Simulation summary

At the CHGNet 0.3.0 (machine-learned potential) level, AlFeLa₂O₆ in P4/mmm, No. 123 shows an elastic stiffness c44 of 81.17 GPa, a Hill-averaged Poisson ratio of 0.299, a polycrystalline P-wave velocity of 6.560 km s⁻¹, a polycrystalline transverse sound velocity of 3.510 km s⁻¹ and an elastic-constant Debye temperature TD of 514.6 K. According to MACE-MPA-0+D3(BJ) (machine-learned potential), In₂GaLaO₆ in R3, No. 146 has an elastic stiffness c44 of 50.50 GPa, a Hill-averaged Poisson ratio of 0.324, a polycrystalline P-wave velocity of 5.491 km s⁻¹, a polycrystalline transverse sound velocity of 2.800 km s⁻¹ and an elastic-constant Debye temperature TD of 399.1 K. According to PET-OMAD-S (machine-learned potential), ordered TiGeSe₀.₅S₀.₅ in P4mm, No. 99 has an elastic stiffness c44 of 63.57 GPa. According to PET-OMat-S (machine-learned potential), HfCe in R3̄m, No. 166 has an elastic stiffness c44 of 18.73 GPa, a Hill-averaged Poisson ratio of 0.352, a polycrystalline P-wave velocity of 2.875 km s⁻¹, a polycrystalline transverse sound velocity of 1.372 km s⁻¹ and an elastic-constant Debye temperature TD of 157.1 K. According to MACE-MPA-0 (machine-learned potential), TiCaO₂S in P4/mmm, No. 123 has an elastic stiffness c44 of 44.35 GPa, a Hill-averaged Poisson ratio of 0.258, a polycrystalline P-wave velocity of 8.053 km s⁻¹, a polycrystalline transverse sound velocity of 4.597 km s⁻¹ and an elastic-constant Debye temperature TD of 619.1 K. According to PET-OMat-S (machine-learned potential), TiTa₂N₃ in P6̄, No. 174 has an elastic stiffness c44 of 161.8 GPa. At the r²SCAN level, Ga₂PdLi in Fm3̄m, No. 225 (P = 5 GPa) shows an elastic stiffness c44 of 83.64 GPa and a Hill-averaged Poisson ratio of 0.360. At the PET-OMat-S (machine-learned potential) level, CoAl2 in P-3m1 shows an elastic stiffness c44 of 47.28 GPa, a Hill-averaged Poisson ratio of 0.307, a polycrystalline P-wave velocity of 6.343 km s⁻¹, a polycrystalline transverse sound velocity of 3.345 km s⁻¹ and an elastic-constant Debye temperature TD of 465.9 K. At the PET-MAD-S 1.6 (machine-learned potential) level, ordered Ga₀.₈Al₀.₂Bi in I4̄, No. 82 shows an elastic stiffness c44 of 31.28 GPa, a Hill-averaged Poisson ratio of 0.260, a polycrystalline P-wave velocity of 3.238 km s⁻¹, a polycrystalline transverse sound velocity of 1.843 km s⁻¹ and an elastic-constant Debye temperature TD of 191.8 K. According to SevenNet-l3i5 (machine-learned potential), BiMn₂As in P6̄m2, No. 187 has an elastic stiffness c44 of 48.28 GPa, a Hill-averaged Poisson ratio of 0.312, a polycrystalline P-wave velocity of 3.489 km s⁻¹, a polycrystalline transverse sound velocity of 1.822 km s⁻¹ and an elastic-constant Debye temperature TD of 224.1 K. At the SevenNet-0 (machine-learned potential) level, ordered Cd₀.₅Hg₀.₅Te in P3m1, No. 156 shows an elastic stiffness c44 of 8.42 GPa, a Hill-averaged Poisson ratio of 0.372, a polycrystalline P-wave velocity of 2.696 km s⁻¹, a polycrystalline transverse sound velocity of 1.215 km s⁻¹ and an elastic-constant Debye temperature TD of 122.8 K. According to MACE-MPA-0 (machine-learned potential), ZnCd₂S₃ in P3m1, No. 156 has an elastic stiffness c44 of 14.64 GPa, a Hill-averaged Poisson ratio of 0.350, a polycrystalline P-wave velocity of 4.210 km s⁻¹, a polycrystalline transverse sound velocity of 2.022 km s⁻¹ and an elastic-constant Debye temperature TD of 234.0 K. According to PET-OMat-S (machine-learned potential), Al2CS in P3m1 has an elastic stiffness c44 of 38.60 GPa, a Hill-averaged Poisson ratio of 0.233, a polycrystalline P-wave velocity of 8.039 km s⁻¹, a polycrystalline transverse sound velocity of 4.746 km s⁻¹ and an elastic-constant Debye temperature TD of 625.2 K. At the PET-MAD-S 1.6 (machine-learned potential) level, Sn6C5Ge in R3 shows an elastic stiffness c44 of 52.56 GPa, a Hill-averaged Poisson ratio of 0.251, a Vickers hardness predicted by an empirical model of 9.858 GPa, a polycrystalline P-wave velocity of 5.467 km s⁻¹, a polycrystalline transverse sound velocity of 3.153 km s⁻¹ and an elastic-constant Debye temperature TD of 399.1 K. At the PBE level, Sn2TeS in P4/mmm shows an elastic stiffness c44 of 15.27 GPa, a Hill-averaged Poisson ratio of 0.250, a polycrystalline P-wave velocity of 3.796 km s⁻¹, a polycrystalline transverse sound velocity of 2.191 km s⁻¹ and an elastic-constant Debye temperature TD of 234.8 K. According to PET-OMAD-S (machine-learned potential), Zr3Si3N8 in R3 has an elastic stiffness c44 of 72.56 GPa, a Hill-averaged Poisson ratio of 0.294, a polycrystalline P-wave velocity of 7.345 km s⁻¹, a polycrystalline transverse sound velocity of 3.968 km s⁻¹ and an elastic-constant Debye temperature TD of 582.4 K. According to MACE-MPA-0 (machine-learned potential), TiScSO₆ in P312, No. 149 has an elastic stiffness c44 of 81.37 GPa. When LaH2 (Fm-3m) is measured, the Debye temperature is 243 K. According to PBE, fluorite-type LaH₂ has an elastic stiffness c44 of 47.28 GPa, a Hill-averaged Poisson ratio of 0.272, a polycrystalline P-wave velocity of 4.561 km s⁻¹, a polycrystalline transverse sound velocity of 2.551 km s⁻¹ and an elastic-constant Debye temperature TD of 342.0 K. At the GFN1-xTB (tight binding) level, ordered In₀.₇₅Al₀.₂₅N in P3m1, No. 156 shows an elastic stiffness c44 of 24.64 GPa. Measurements on Ta (Im-3m) find a C44 of 82 GPa (single crystal, 300 K), a Poisson's ratio of 0.35 (bcc, soft annealed), a longitudinal speed of sound of 4.146 km/s (bcc, zero-pressure term of linear pressure relation), a transverse speed of sound of 2.03 km/s and a Debye temperature of 245 K (representative value). At the vdW-DF-cx level, Ta in Im-3m shows an elastic stiffness c44 of 68.79 GPa, a Hill-averaged Poisson ratio of 0.361, a polycrystalline P-wave velocity of 4.176 km s⁻¹, a polycrystalline transverse sound velocity of 1.950 km s⁻¹ and an elastic-constant Debye temperature TD of 250.3 K. At the optB88-vdW level, ordered In₀.₅Ga₀.₅Se in R3m, No. 160 shows an elastic stiffness c44 of 9.51 GPa. According to PET-OMAD-S (machine-learned potential), IrCu in P6̄m2, No. 187 has an elastic stiffness c44 of 67.77 GPa, a Hill-averaged Poisson ratio of 0.329, a polycrystalline P-wave velocity of 4.810 km s⁻¹, a polycrystalline transverse sound velocity of 2.429 km s⁻¹ and an elastic-constant Debye temperature TD of 345.1 K. According to PET-OMat-S (machine-learned potential), Co₃Cu in R3̄m, No. 166 has an elastic stiffness c44 of 67.66 GPa, a Hill-averaged Poisson ratio of 0.301, a polycrystalline P-wave velocity of 5.617 km s⁻¹, a polycrystalline transverse sound velocity of 2.999 km s⁻¹ and an elastic-constant Debye temperature TD of 447.2 K. According to MACE-MPA-0 (machine-learned potential), HfAl₂PbO₆ in P4/mmm, No. 123 has an elastic stiffness c44 of 116.8 GPa, a Hill-averaged Poisson ratio of 0.249, a polycrystalline P-wave velocity of 6.022 km s⁻¹, a polycrystalline transverse sound velocity of 3.482 km s⁻¹ and an elastic-constant Debye temperature TD of 524.9 K. According to PET-MAD-S 1.6 (machine-learned potential), CaPbF₄ in R3̄m, No. 166 has an elastic stiffness c44 of 34.23 GPa, a Hill-averaged Poisson ratio of 0.328, a polycrystalline P-wave velocity of 4.440 km s⁻¹, a polycrystalline transverse sound velocity of 2.247 km s⁻¹ and an elastic-constant Debye temperature TD of 300.9 K. At the PET-OMat-S (machine-learned potential) level, Cd₂Fe₃Mn₃ in P6̄m2, No. 187 shows an elastic stiffness c44 of 27.97 GPa, a Hill-averaged Poisson ratio of 0.324, a polycrystalline P-wave velocity of 3.724 km s⁻¹, a polycrystalline transverse sound velocity of 1.901 km s⁻¹ and an elastic-constant Debye temperature TD of 258.5 K. According to PET-MAD-S 1.6 (machine-learned potential), Bi₂Ba in P6/mmm, No. 191 has an elastic stiffness c44 of 7.95 GPa, a Hill-averaged Poisson ratio of 0.349, a polycrystalline P-wave velocity of 2.295 km s⁻¹, a polycrystalline transverse sound velocity of 1.106 km s⁻¹ and an elastic-constant Debye temperature TD of 108.1 K. At the PET-OMat-S (machine-learned potential) level, Ni₂TiSrP₂ in R3m, No. 160 shows an elastic stiffness c44 of 33.16 GPa, a Hill-averaged Poisson ratio of 0.303, a polycrystalline P-wave velocity of 5.492 km s⁻¹, a polycrystalline transverse sound velocity of 2.917 km s⁻¹ and an elastic-constant Debye temperature TD of 374.8 K. At the PET-OMAD-S (machine-learned potential) level, WCrO6 in P4/mbm shows an elastic stiffness c44 of 41.99 GPa. According to PBE, rock-salt ScSb in Fm-3m has an elastic stiffness c44 of 23.78 GPa, a Hill-averaged Poisson ratio of 0.271, a polycrystalline P-wave velocity of 4.582 km s⁻¹, a polycrystalline transverse sound velocity of 2.570 km s⁻¹ and an elastic-constant Debye temperature TD of 289.1 K. When Fe (Fm-3m) is measured, the C44 is 77 GPa (γ (fcc), single crystal, 1428 K, adiabatic, approximate) and the ordered moment is 0.7 μB (γ (fcc), for Fe, approximate, metastable γ-Fe at low temperature). When Fe (Im-3m) is measured, the transverse speed of sound is 3.24 km/s (polycrystal, 295 K) and the Debye temperature is 467 K (bulk Fe, approximate value). When Fe (phase not stated) is measured, the longitudinal speed of sound is 5950 m/s (polycrystal, 293 K, isotropic, unbounded solid). When Fe (α) is measured, the Poisson's ratio is 0.29 (298 K, isotropic solid). According to PBE, fcc Fe (remark: not the ground state) has an elastic stiffness c44 of 182.0 GPa, a maximum local spin moment of 1.039 Bohr magnetons, a Hill-averaged Poisson ratio of 0.229, a polycrystalline P-wave velocity of 6.710 km s⁻¹, a polycrystalline transverse sound velocity of 3.979 km s⁻¹ and an elastic-constant Debye temperature TD of 598.2 K. In experiments on Ag (Fm-3m), the C44 is 45.4 GPa (fcc, single crystal, 298 K, adiabatic), the Poisson's ratio is 0.38 (fcc), the longitudinal speed of sound is 3.6 km/s (isotropic), the transverse speed of sound is 1.59 km/s (polycrystal, 293 K) and the Debye temperature is 214 K (from elastic constants, from room-temperature elastic data). According to PBEsol, Ag in Fm3̄m, No. 225 has an elastic stiffness c44 of 53.49 GPa, a Hill-averaged Poisson ratio of 0.366, a polycrystalline P-wave velocity of 3.923 km s⁻¹, a polycrystalline transverse sound velocity of 1.803 km s⁻¹ and an elastic-constant Debye temperature TD of 237.0 K.